Computed values

Calculations on C4H4Cl2 (P-1) (at 3 GPa) with G0W0+BSE yield a n(589 nm) with excitonic effects of 1.899.
With DFT-PBEsol, we obtain for Cs<sub>3</sub>AuGe<sub>4</sub> (Pmmn) a mean atomic volume of 35 Å³ per atom. Experiment gives Cs3AuGe4 (Pmmn) a volume of 35.69 Å³/atom (diffraction).
With DFT-PBEsol, we obtain for LaRhAuGa2 (P4/nmm) an E<sub>f</sub> of -0.7 eV per atom.
Calculations on CuZn2AlTe4 (Ama2) with DFT-PBEsol yield a mean atomic volume of 27 Å³ per atom.
With OFR2, we obtain for ZrRhPdCu (Pmmm) a computed energy gap of 0.0 eV.
With DFT-PBEsol, we obtain for FeNiAl<sub>2</sub> (P4/mmm) (remark: without LO-TO splitting) a highest Γ-point phonon frequency of 393 cm⁻¹.
With SCAN+rVV10, we obtain for YVO<sub>4</sub> (I4<sub>1</sub>/amd) (+1% biaxial strain parallel to (100)) a m<sub>h</sub>* (harmonic average over directions) of 4.269 m0.
Calculations on Sc<sub>5</sub>RhCu<sub>4</sub> (P4/mmm) with TM yield an electronic density of states near the Fermi level (within about 0.2 eV) of 0.633 states/eV per atom.
With DFT-r2SCAN, we obtain for Co<sub>2</sub>AgS<sub>4</sub> (Fd-3m) a computed energy gap of 0.0 eV.
Calculations on Sr<sub>2</sub>Cu<sub>3</sub>GaSn<sub>4</sub> (P-4m2) with PET-MAD-S 1.6 (machine-learned potential) (remark: without LO-TO splitting) yield a highest Γ-point phonon frequency of 204 cm⁻¹.
Calculations on In<sub>2</sub>AlN<sub>3</sub> (P3m1) (uniaxial strain ∥ [0001]: +0.5%) with LAK yield a mean atomic volume of 14 Å³ per atom.
Calculations on Bi<sub>3</sub>InSe<sub>6</sub> (R-3m) (R-3m site ordering, fraction of unlike pairs = 17%) with optPBE-vdW (remark: doubtful: it includes the strain energy of another functional's geometry) yield a relative energy vs. R3m ordering of 0.087 meV/atom.
Calculations on PSeCl (P2<sub>1</sub>/m) (keeping the AsSeCl lattice) with HSE06+D3(BJ) yield a computed smallest direct gap of 1.141 eV and a median ħω of optical transitions of 4.776 eV.
Calculations on Nb<sub>2</sub>TiTa<sub>2</sub>C<sub>5</sub> (R3m) (P = 8 GPa) with DFT-r2SCAN yield an a of 3.123 Å, a c of 38.16 Å, a mass per unit volume of 10.13 g/cm^3, a mean nearest-neighbour distance of 2.198 Å, a d<sub>min</sub>(C–first shell) of 2.168 Å and a longest C–neighbour distance in the first coordination sphere of 2.230 Å.
Calculations on CaNb<sub>2</sub>In<sub>4</sub> (I4/mmm) with DFT-PBEsol (remark: without LO-TO splitting) yield a highest Γ-point phonon frequency of 212 cm⁻¹.
With DFT-r2SCAN, we obtain for a nanosheet of ordered Hf<sub>0.5</sub>Zr<sub>0.5</sub>STe (uniaxial strain of +1% in the sheet plane, transverse to the shortest primitive vector) (remark: doubtful) a work function φ of 5.0 eV.